{"compound": "cubic TiGe", "space_group": "F-43m, cubic", "method": "DFT (PBE)", "density ρ [g/cm^3]": 4.013, "average nearest-neighbor distance [Å]": 2.530, "a [Å]": 5.843, "mean Ti-site bond distance (CN = 4) [Å]": 2.530, "experiment": "TiGe (orthorhombic, Pmm2): density 5.86 g/cm³"}
{"compound": "hexagonal ZnS", "space_group": "P6_3/mmc, hexagonal", "method": "DFT-LDA", "calculated min. direct gap [eV]": 2.064, "experiment": "ZnS (cubic, F-43m): band gap 3.8 eV (single crystal)"}
{"compound": "tetragonal BaAu2Se2", "space_group": "I4/mmm, tetragonal", "method": "PET-OMAD-S (machine-learned potential)", "formation energy per atom [eV per atom]": -0.66}
{"compound": "Ge3Si5", "space_group": "Cmm2", "system": "-1.6% uniaxial strain along [010]", "method": "DFT (PBEsol)", "lowest Γ-point phonon frequency excluding acoustic modes (imaginary reported as negative) [cm^-1]": 81.47}
{"compound": "monoclinic TaMo3N4", "space_group": "P2/m, monoclinic", "method": "PET-OMAD-S (machine-learned potential)", "bulk modulus B [GPa]": 340}
{"compound": "MgCdCl4", "system": "atomically thin sheet, at the lattice parameters of MgZnCl4", "method": "DFT (PBE)", "electron affinity [eV]": 3.53}
{"compound": "trigonal La2YLuO6", "space_group": "P3m1, trigonal", "system": "+1.5% uniaxial deformation along [11-20], cell otherwise fixed", "method": "DFT (PBE)", "average nearest-neighbor distance [Å]": 2.341, "smallest first-neighbour distance of lanthanum [Å]": 2.315, "first-shell La bond distance (max.) [Å]": 2.755}
{"compound": "SrMn2As2", "space_group": "P-3m1", "method": "DFT (PBEsol)", "remark": "not the ground state", "DOS within ~0.2 eV of EF [states/eV per atom]": 0.772, "spin polarisation near the Fermi level [%]": -11.49, "maximum atom-resolved spin moment [μB]": 2.365, "experiment": "SrMn2As2 (trigonal CaAl2Si2-type, P-3m1): ordered moment 3.6 μB (for Mn, neutron diffraction)"}